DFT results

TiO2(B) (C2/m), +0.8% biaxial strain in the (001) plane
functional: PBE
length of lattice vector a: 12.37 Å
cell length b: 3.789 Å
length of lattice vector c: 6.587 Å
ρ: 3.596 g/cm^3
average nearest-neighbor distance ⟨d_NN⟩: 1.869 Å
shortest O nearest-neighbour distance: 1.774 Å
measured: TiO2 (C2/m): a = 12.179, b = 3.741, c = 6.525 Å (powder, diffraction, on the paper's own axes); unstrained TiO2 (TiO2(B), monoclinic, C2/m): density = 3.73 g/cm³

VCoNiSi (I4̄m2, tetragonal), at 16 GPa
functional: MACE-MPA-0 (machine-learned potential)
V/N: 10.8 Å³ per atom

InI, sheet, +1% uniaxial strain in its plane, at right angles to a shortest lattice vector, other dimensions held
functional: HSE06
computed minimum direct band gap: 2.812 eV

MgGeN₂ (magnesium germanium nitride) (P3m1, trigonal), -2.25% biaxial strain in the (0001) plane
functional: PBEsol
length of lattice vector a: 3.141 Å
length of lattice vector c: 5.443 Å
ρ: 4.463 g/cm^3
average nearest-neighbor distance ⟨d_NN⟩: 1.867 Å
longest N–X distance (X = first-shell neighbor): 2.146 Å
strain perpendicular to the (0001) plane: 1.112 %
measured: unstrained MgGeN2 (Pna21): density = 4.41 g/cm³ (X-ray density, X-ray powder diffraction)

ordered In₀.₅Ga₀.₅S₀.₅Se₀.₅ (P6̄m2, hexagonal)
functional: PBE+D3(BJ)
ΔE_f: -0.55 eV atom⁻¹

InGa₃Al₂Sb₆ (P3m1, trigonal)
functional: r2SCAN
V/N: 30.1 Å³ per atom

TiSn₂S₂Se₄ (P3m1, trigonal), +1% uniaxial strain along [11-20]
functional: HSEsol
remark: doubtful: the step to a band edge, which was taken from another method's bands, may not hold here
computed minimum direct band gap: 0.819 eV

NiClI, 2D sheet, +2.4% biaxial strain in its plane
functional: PBEsol
remark: doubtful
largest single-site spin moment (m_max): 1.329 μ_B
strain energy: 6.648 meV/atom

cubic perovskite strontium titanate
functional: PBE+U
computed band-gap energy: 2.08 eV
measured: band gap = 3.2 eV (298 K)

Ga2AlP2As (P3m1)
functional: PBE
V/N: 21.7 Å³ per atom

MgPbAl₄O₈ (F4̄3m, cubic), on the lattice of MgCdAl4O8
functional: LDA
remark: doubtful
direction-averaged hole mass m_h (harmonic mean): 1.861 m0

thortveitite (scandium disilicate), -2% biaxial strain in the (001) plane
functional: PBE
conduction-band effective mass: 2.07 m0

ordered Ga₀.₅Al₀.₅As₀.₅Sb₀.₅ (P3m1, trigonal)
functional: PBE+D3
bulk modulus B: 58 GPa

Cu₂SeBr₂ (Pmmm, orthorhombic), at 4 GPa
functional: LDA
remark: doubtful: it relaxed to a cell whose proportions differ from the given one's by over 8%
mean density of states in a window of roughly ±0.2 eV centred on E_F: 0.696 states/eV per atom

TiNbSi₂ (Pmmm, orthorhombic)
functional: r2SCAN
mean density of states in a window of roughly ±0.2 eV centred on E_F: 0.543 states/eV per atom
average band velocity magnitude at E_F: 4.959 10⁵ m/s

Cu₃SnO (P4̄m2, tetragonal)
functional: r2SCAN
computed band-gap energy: 0.00 eV

CsHg₄As₃ (P4/mmm, tetragonal)
functional: LDA
mean density of states in a window of roughly ±0.2 eV centred on E_F: 0.311 states/eV per atom

hexagonal gallium(II) sulfide, +1.5% uniaxial strain along [1-100]
functional: PET-OMAD-S+D3(BJ) (machine-learned potential)
strain energy: 1.588 meV/atom
longitudinal stress in uniaxial tension (+) or compression (−): 1.617 GPa

Sn₄Hf₃GeN₈ (Pm, monoclinic), +0.5% biaxial strain in the (100) plane
functional: LDA
conduction-band effective mass: 0.47 m0

rock-salt tin selenide
functional: PBEsol
remark: without LO-TO splitting
top zone-centre optical mode: 39 cm⁻¹

Sn2ZnO3, sheet
functional: PBE
CBM depth below vacuum: 2.87 eV

K₂AuBiI₆ (Fm3̄m, cubic)
functional: PW91
remark: doubtful: it includes the strain energy of another functional's geometry
ΔE_f: -0.83 eV atom⁻¹

BaAu2PbO4 (C2/m), -0.75% biaxial strain in the (001) plane
functional: PBE
computed band-gap energy: 0.00 eV

InAl₂P₃ (P3m1, trigonal), -2.4% biaxial strain in the (0001) plane
functional: PBEsol
remark: without LO-TO splitting
top zone-centre optical mode: 448 cm⁻¹

YSc₂Al₂As₅ (R3m, rhombohedral)
functional: MACE-MPA-0 (machine-learned potential)
ΔE_f: -0.84 eV atom⁻¹

La₃FeAl₂O₉ (P4/mmm, tetragonal), +1.5% uniaxial strain along [001]
functional: PBE
V/N: 11.3 Å³ per atom

ordered MoS₁.₅Se₀.₅ (P3m1, trigonal), +1.5% uniaxial strain along [1-100]
functional: HSEsol
computed minimum direct band gap: 1.815 eV

CaF₂ (calcium fluoride) (P4₂/mnm, tetragonal), +3.6% biaxial strain in the (001) plane
functional: LDA
V/N: 15.6 Å³ per atom
measured: unstrained CaF2 (Fm-3m): volume = 13.59 Å³/atom (diffraction)

CoAl₅ (R3̄c, rhombohedral), on the lattice of MoAl5
functional: PBEsol
mean density of states in a window of roughly ±0.4 eV centred on E_F: 0.668 states/eV per atom

Hf2RuVO8 (Cmm2)
functional: MACE-MPA-0 (machine-learned potential)
frequency of the lowest Γ-point optical mode (negative values denote imaginary frequencies): 91.15 cm⁻¹

ordered Sn₀.₅Ge₀.₅ (Imm2, orthorhombic)
functional: GFN1-xTB (tight binding)
V/N: 28.4 Å³ per atom

NiHg (Pm-3m)
functional: LAK
mean density of states in a window of roughly ±0.2 eV centred on E_F: 0.653 states/eV per atom
average band velocity magnitude at E_F: 5.207 10⁵ m/s